First-principles data

Ru2CeAs2 (space group #139), (001) plane strained biaxially by -1%; PBEsol+SOC; net magnetic moment: 0.08 μB/atom; vs experimental value: unstrained Ru2CeAs2 (I4/mmm): saturation moment per atom 0.234 μB (powder, in a saturating field, along c, 2 K, high-field magnetisation along the easy axis)
As<sub>2</sub>CdK<sub>4</sub> (space group R-3m, #166); GW (G0W0 from HSE06); theoretical band gap: 1.76 eV
MgPb<sub>4</sub>SSe<sub>4</sub> (space group I4/m, #87), (001) in-plane biaxial strain of -0.5%; r2SCAN; volume: 27.1 Å³/atom
BaCrO<sub>4</sub> (space group I4<sub>1</sub>/a, #88); PBEsol; volume: 15.3 Å³/atom; vs experimental value: BaCrO4 (Pnma): volume 15.38 Å³/atom (diffraction)
H<sub>4</sub>K<sub>2</sub>Ni (space group I4/mmm, #139), sheared by +1.5% between the [001] and [100] axes; DD-PBE0; theoretical smallest direct gap: 4.719 eV
SSeSi (space group P2<sub>1</sub>/c, #14), -1% strain applied along the [001] axis; rev-vdW-DF2; median energy of the optical transitions: 5.925 eV; energy relative to the unstrained cell: 0.422 meV/atom; uniaxial stress, positive in tension: -0.498 GPa
Hg3Zn4S3Te4 (space group R3m); PET-OMat-S (machine-learned potential); volume: 28.3 Å³/atom
zinc-blende CdS (space group F-43m, #216); HSE06; theoretical band gap: 2.19 eV; vs experimental value: band gap 2.4 eV (sphalerite)
BiHf<sub>2</sub>NaO<sub>6</sub> (space group C2/m, #12); HSE06; volume: 16.7 Å³/atom
Fe<sub>3</sub>Rh (space group Pmmn, #59); HSEsol (remark: doubtful: it relaxed to a cell whose proportions differ from the given one's by over 8%); net magnetic moment: 2.56 μB/atom; vs experimental value: Fe0.75Rh0.25 (alloy): saturation moment per atom 2.39 μB (0 K)
CoMoPt (space group Cmmm, #65); PBEsol; formation energy: -0.10 eV/atom
Ga7AlAs2Sb6 (space group Pm), +1.6% biaxial strain in the (001) plane; r2SCAN; longest distance from Sb to its first shell of neighbours: 2.699 Å; strain normal to the (001) plane: -1.382 %